- PtV in Pm-3m: MACE-MPA-0 (machine-learned potential) mean atomic volume 15 Å3/atom; vs expt.: PtV (P4/mmm): volume = 14.08 Å³/atom (diffraction)